| Formula | Space group | System | Theory | Remark | Result | expt. |
|---|---|---|---|---|---|---|
| ordered GaTe₀.₅Se₀.₅ | P3m1, #156 | point defect Ga_{Te}× (site 2 of 2), 32-atom cell, from the pure elements | PBE+D3(BJ) | doubtful | ΔE_f 2.0 eV | - |
| C15 HfW₂ | Fd3̄m, #227 | substitutional vanadium impurity at the Hf site, 1 in 8 | DFT-PBE | - | lattice parameter along the a axis 7.588 angstrom; average bond length at the dopant site (16 nearest neighbors) 3.166 angstrom; relative change in mean atomic volume -1.148 % | - |
| GeSb₂S₂Te₂ | R3m, #160 | ultrathin sheet, 1 layer | rev-vdW-DF2 | - | theoretical VBM–CBM gap 0.8 eV | - |
| ordered Sn₀.₅Si₀.₅O₂ (1 0 0) surface | P4̄2₁m, #113 | 11.3 Å film | DFT-PBE | - | ionization energy 7.4 eV | - |
| Pb₃C₂Ge (112̄0) surface | P3m1, #156 | 6.0 Å film | DFT-PBE | - | electron affinity 3.5 eV | - |
| open-framework Si (Si24) | - | - | DFT-PBE | - | lattice parameter along the a axis 3.854 angstrom; lattice constant b 10.75 angstrom; length of lattice vector c 12.75 angstrom | a = 3.815, b = 10.684, c = 12.628 Å (single crystal, 100 K, single-crystal X-ray diffraction, on the paper's own axes) |
| RuBr3 | P63/mcm | under +1.2% of biaxial strain in the (0001) plane | rev-vdW-DF2 | - | lattice parameter along the a axis 6.485 angstrom; length of lattice vector c 5.819 angstrom | unstrained RuBr3 (P63/mcm): a = 6.487, c = 5.859 Å (293 K, diffraction) |
| Sn₂CGe (112̄0) surface | R3m, #160 | 5.8 Å film | DFT (LDA) | - | E_surf 0.5 J m-2 | - |
| NaLuS₂ | R3̄m, #166 | point defect Bi_{Lu}, 1 in 7 | DFT-PBE | - | theoretical max. energy gap near E_F 2.545 eV; theoretical energy separation between the highest filled and lowest empty states 2.545 eV | - |
| Hf₂TiN₃ | R32, #155 | - | SevenNet-0 (machine-learned potential) | - | E_form -1.5 eV per atom | - |
| cubic SrF₂ (3 1 1) surface | - | 10.6 Å film | DFT-PBE | - | electron affinity 1.6 eV | - |
| PbO | - | ultrathin sheet | DFT-PBE | - | electron affinity 2.0 eV | - |
| MnP-type NiSi (1 0 0) surface | - | 10.4 Å film | DFT-PBE | - | E_surf 2.1 J m-2 | - |
| zinc-blende InP | F-43m | - | PBE0 | - | theoretical max. energy gap near E_F 2.021 eV; theoretical energy separation between the highest filled and lowest empty states 2.021 eV | band gap = 1.42 eV |
| In2AlP2Sb | Imm2 | - | DFT-PBEsol | - | average volume per atom 26 Å^3/atom | - |
| Ga₂AlAs₃ (0 1 0) surface | Imm2, #44 | 12.1 Å film | DFT-r2SCAN | - | E_surf 0.7 J m-2 | - |